| crystal | space group | case | experiment | method | remark | result |
|---|---|---|---|---|---|---|
| Ni₉Mn₂Hf | I4/mmm, no. 139 | I4/mmm configuration, 67% heteroatomic pairs | - | PBEsol | - | volume 11 Å³/atom |
| SrWO4 | I41/amd | on the lattice of BaWO4 | - | evGW0@PBEsol | - | computed smallest direct gap 7.167 eV |
| W2Co3Al | P4/mmm | on the lattice of Ti2Co3Al | - | TPSS | - | net magnetic moment 0.8 μB/atom |
| ZrAl₄GeS₁₀ | Amm2, no. 38 | under biaxial strain of -0.5% in the (100) plane | - | r2SCAN | - | lattice constant a 11.76 Å; lattice constant b 4.751 Å; lattice constant c 11.78 Å; density 2.990 g/cm³; mean distance to the nearest neighbour 2.368 Å; shortest distance from Ge to its first shell of neighbours 2.266 Å |
| C6H4ClNO2 | P-1 | at 1.5 GPa | - | HISS | - | computed smallest direct gap 4.928 eV; hole mass (harmonic mean over directions) 6.559 m_e |
| Pb₂SeTe | P4/mmm, no. 123 | - | PbSe0.5Te0.5 (alloy, Fm-3m): band gap = 0.3 eV (300 K, optical gap) | HSE06 | - | computed band gap 0.5 eV |
| ScBiO₃ | Pcca, no. 54 | - | - | PBEsol | - | formation energy -2.4 eV/atom |
| RhCo₂PdO₆ | R3, no. 146 | R3 configuration, 50% heteroatomic pairs | - | r2SCAN | doubtful: it includes the strain energy of another functional's geometry | formation energy -1.0 eV/atom |
| Al₃La₄ | R3̄, no. 148 | - | - | PET-OMAD-S (machine-learned potential) | - | formation energy -0.3 eV/atom |
| C₂₄H₁₆ | P2₁, no. 4 | under 4 GPa | C24H16 (P21) at ambient pressure: volume = 9.31 Å³/atom (293 K, diffraction) | rVV10 | - | volume 8 Å³/atom |
| SnGe3Se3Te | Pm | +3.38% shear strain between [010] and [100] | - | LDA (VWN) | - | computed smallest direct gap 0.578 eV |
| MoV₂Ge₂ | P4/mbm, no. 127 | - | - | HSE06 | - | density of states within about 0.2 eV of the Fermi level 0.529 states/eV per atom; shear modulus (Hill average) 105.2 GPa; Young's modulus (Hill average) 269.5 GPa; elastic constant C11 342.9 GPa; elastic constant C12 195.6 GPa; elastic constant C13 123.9 GPa |
| Au₄Pd₄Mg | I4/mmm, no. 139 | - | - | vdW-DF2 | - | density of states within about 0.2 eV of the Fermi level 0.395 states/eV per atom |
| AuAgK₂Se₂ | C2/m, no. 12 | in the unit cell of K₂AgAuS₂ | - | r2SCAN+D3(BJ) | - | hole mass (harmonic mean over directions) 0.719 m_e |
| Ca₆LiNa₂N₃Se₃ | C2/m, no. 12 | under biaxial strain of +3% in the (100) plane | - | PBEsol | - | energy relative to the unstrained cell 13.56 meV/atom; mean in-plane stress, positive in tension 3.583 GPa |
| La2OsRu2Ni | C2/m | - | - | PBEsol | - | formation energy -0.2 eV/atom |